Q: What does PBE give for PdNiGeSi (space group Pmm2, #25)?
A: The density of states within about 0.4 eV of the Fermi level is 0.311 states/eV per atom.

Q: What does optB86b-vdW give for a neutral H interstitial in MnZrO3 (space group R-3) (40-atom cell, from the pure elements) (remark: doubtful: it includes the strain energy of another functional's geometry)?
A: The defect formation energy is 2.2 eV.

Task: estimate the PBE result for a neutral native Br interstitial in K3Cl2Br (space group P-6m2, #187) (24-atom supercell, referenced to the pure elements).
Answer: defect formation energy 1.0 eV

Q: What does SevenNet-0 (machine-learned potential) give for Hf2ZrTi3NiAl2 (space group Pm)?
A: The volume is 18 Å³ per atom.

Q: What does r2SCAN+D3(BJ) give for zinc silicate (space group Pbam, #55)?
A: The volume is 9 Å³ per atom.
When Zn2SiO4 (R-3) is measured, the volume is 12.42 Å³/atom (diffraction).

Q: What does PBEsol give for Si substituting for B (next to 4 Hf and 2 Ta) in HfTaB2 (space group P4/mmm) (1 in 16)?
A: The density of states within about 0.4 eV of the Fermi level is 0.325 states/eV per atom.

Q: What does r2SCAN give for the (010) surface of HfVO4 (space group Cmmm) (9.9 Å film)?
A: The density of states within about 0.2 eV of the Fermi level is 0.212 states/eV per atom, the spin polarisation near the Fermi level is 100 % and the largest spin moment on one atom is 1.011 μB.

Task: estimate the PET-OMat-S (machine-learned potential) result for the (100) surface of InAg3 (space group I4/mmm) (8.4 Å film).
Answer: surface energy 0.8 J/m²

Task: estimate the HSE06@PBE result for schiavinatoite (BNbO4).
Answer: calculated band gap 4.9 eV

Q: What does PBEsol give for a MgCd2HgSe4(010) slab (space group Cm, #8) (4.3 Å slab)?
A: The surface energy is 0.3 J/m².

Task: estimate the PBEsol result for Cu substituting for Co in TaCo2Al (space group P4/mmm) (6.25% Cu).
Answer: lattice constant a 2.775 Å, lattice constant c 6.511 Å, mean distance from the doped site to its 13 nearest neighbours 2.670 Å and change in volume per atom 0.496 %

Task: estimate the PBE+D3(BJ) result for As incorporated on the Te sublattice (site 5 of 6) in ordered Mg0.5Zn0.5Te (space group P3m1, #156) (16.7% As doping) (remark: doubtful).
Answer: net spin moment of the cell 0.349 μB and largest spin moment on one atom 0.303 μB